compound, symmetry, case, method, remark, result, measured
Pt2S2SeTe, "P3m1, No. 156", "neutral S-on-Pt antisite (S_Pt) (next to 3 S and 3 Se), 24-atom host supercell, chemical potentials taken from the elemental phases", PET-MAD-S 1.6 (machine-learned potential), doubtful: it includes the strain energy of another functional's geometry, formation enthalpy 2.8 eV, -
LuIn3 intermetallic, "Pm-3m, No. 221", "(111) face, 5.2 Å thin film", LDA, -, theoretical bandgap 0.0 eV, "bulk LuIn3 (Pm-3m): band gap 0 eV (a metal, no gap)"